* tin(IV) sulfide (SnS<sub>2</sub>), isolated sheet, +4% uniaxial strain along a shortest lattice vector, other dimensions held: r2SCAN+D3(BJ) total energy per atom referenced to zero strain 13.99 meV atom⁻¹, uniaxial stress as force per unit width (positive for tension) 2.745 N/m
* Ni<sub>3</sub>CoSi<sub>8</sub> [C2/m], -1% biaxial strain in the (100) plane: GFN1-xTB (tight binding) total energy per atom referenced to zero strain 1.254 meV atom⁻¹, ⟨σ<sub>∥</sub>⟩ (tension positive) -1.401 GPa
* Ga8TeSe7 [P3m1], +1.5% uniaxial strain along [11-20], other dimensions held: HSE06@PBE theoretical band gap E<sub>g</sub> 1.1 eV
* Ga<sub>7</sub>NiLaEu [P4mm]: PBE+U ΔH<sub>f</sub> -0.5 eV atom⁻¹
* PtCoHfSi<sub>2</sub> [Cmme]: LDA net spin moment 0.1 μB/atom
* CoNi5O6 [P-3m1]: GGA-PBEsol average DOS within approximately ±0.4 eV of the Fermi level 0.310 states/eV per atom, electron spin polarization in an energy window around E<sub>F</sub> -57.81 %, largest atomic spin magnetic moment 2.330 μ_B
* ordered W<sub>0.5</sub>Mo<sub>0.5</sub>O<sub>3</sub> [P4/mmm]: GGA-PBE lowest Γ-point phonon frequency excluding acoustic modes (imaginary reported as negative) -408.2 1/cm
* ordered SrTi<sub>0.5</sub>Hf<sub>0.5</sub>O<sub>3</sub> [I4/m]: SevenNet-l3i5+D3(BJ) (machine-learned potential) (remark: without LO-TO splitting) top zone-centre optical mode 815 1/cm
* wurtzite SiGe [P63mc]: GGA-PBEsol ΔH<sub>f</sub> 0.0 eV atom⁻¹
* CuAu-ordered Ga<sub>0.5</sub>Al<sub>0.5</sub>As, -0.5% biaxial strain in the (001) plane: PET-OMAD-S (machine-learned potential) atomic volume 23 Å^3/atom
* yttrium orthotantalate (YTaO<sub>4</sub>) [P2<sub>1</sub>/c]: GGA-PBE atomic volume 13 Å^3/atom [expt.: YTaO4 (P2/c): volume 12.22 Å³/atom (diffraction)]
* V<sub>3</sub>Hf<sub>2</sub>Si [P6<sub>3</sub>/mmc]: GGA-PBE ΔH<sub>f</sub> -0.3 eV atom⁻¹
* Hf3ZrS8 [P-42m]: GGA-PBEsol ρ<sub>calc</sub> 6.173 g/cm3, mean distance to the closest neighbouring atom 2.511 Å, unit-cell parameter a 6.166 Å, unit-cell parameter c 6.248 Å, average distance from the S site to its 2 nearest neighbors 2.558 Å
* zinc(II) sulfide (ZnS) [P6<sub>3</sub>mc], at 12 GPa, started as P63mc: GGA-PBEsol H − H(R3m) 0.29 meV atom⁻¹
* LaRbF<sub>4</sub> [R-3m]: LDA (remark: doubtful) hole effective mass (harmonic mean over directions) 3.508 m₀
* WZ aluminium arsenide: r²SCAN hole effective mass (harmonic mean over directions) 0.337 m₀, VRH shear modulus G 43.92 GPa, Young's modulus E in the Hill approximation 110.5 GPa, elastic stiffness c11 140.9 GPa, elastic stiffness c12 51.44 GPa [expt.: AlAs (F-43m): shear modulus 42.4 GPa, Young's modulus 116 GPa]
* Ag2CO3 [P21/m]: HSEsol theoretical direct band gap 2.588 eV
* NbTiO<sub>4</sub> [I-4m2]: LDA average DOS within approximately ±0.2 eV of the Fermi level 0.683 states/eV per atom, largest atomic spin magnetic moment 0.000 μ_B
* ordered Hf<sub>0.75</sub>Ti<sub>0.25</sub>O<sub>2</sub> [Immm], +2.25% biaxial strain in the (001) plane, other dimensions held: GGA-PBEsol hole effective mass (harmonic mean over directions) 2.098 m₀, ⟨σ<sub>∥</sub>⟩ (tension positive) 12.73 GPa
* Hg<sub>5</sub>CdTe<sub>6</sub> [P31m]: Stillinger-Weber (force field) atomic volume 34 Å^3/atom
* MnNbSn2 [P21]: PET-OMat-S (machine-learned potential) ΔH<sub>f</sub> 0.1 eV atom⁻¹
* R8 elemental tin, at 2.5 GPa: GGA-PBE unit-cell parameter a 11.26 Å, unit-cell parameter c 6.516 Å, ρ<sub>calc</sub> 6.616 g/cm3, mean distance to the closest neighbouring atom 2.850 Å, average distance from the Sn site to its 4 nearest neighbors 2.881 Å [expt.: Sn (white, tetragonal, I41/amd) at ambient pressure: density 7.31 g/cm³ (298 K)]
* Li2TaVO6 [R3]: LDA atomic volume 10 Å^3/atom
* SnZnCu<sub>2</sub>O<sub>4</sub> [P-3m1], -0.8% biaxial strain in the (0001) plane: MACE-MPA-0 (machine-learned potential) atomic volume 14 Å^3/atom
* ordered Ge<sub>0.25</sub>Si<sub>0.75</sub> [Pmn2<sub>1</sub>]: SevenNet-l3i5 (machine-learned potential) lowest Γ-point phonon frequency excluding acoustic modes (imaginary reported as negative) 107.8 1/cm
* ordered PdGe<sub>0.4</sub>Si<sub>0.6</sub> [C2/m]: GGA-PBEsol (remark: without LO-TO splitting) top zone-centre optical mode 382 1/cm
* Li<sub>2</sub>SbNbO<sub>6</sub> [R-3], +2% uniaxial strain along [11-20]: r²SCAN theoretical band gap E<sub>g</sub> 3.3 eV
* CoPtO<sub>2</sub> [R-3m]: GGA-PBEsol (remark: doubtful) average DOS within approximately ±0.2 eV of the Fermi level 0.196 states/eV per atom
* ordered Sn<sub>0.75</sub>Ge<sub>0.25</sub>S<sub>2</sub>, isolated sheet, +1% uniaxial strain along a shortest lattice vector: r²SCAN (remark: doubtful) hole effective mass (harmonic mean over directions) 0.442 m₀
* ordered InP<sub>0.5</sub>Sb<sub>0.5</sub> [P-4m2], on the lattice of In2PAs: LDA theoretical band gap E<sub>g</sub> 0.0 eV
* VTaSi<sub>2</sub> [R-3m]: GGA-PBEsol ΔH<sub>f</sub> -0.1 eV atom⁻¹
* delta-Ni<sub>3</sub>Nb, -2% biaxial strain in the (001) plane: GGA-PBEsol average DOS within approximately ±0.2 eV of the Fermi level 0.642 states/eV per atom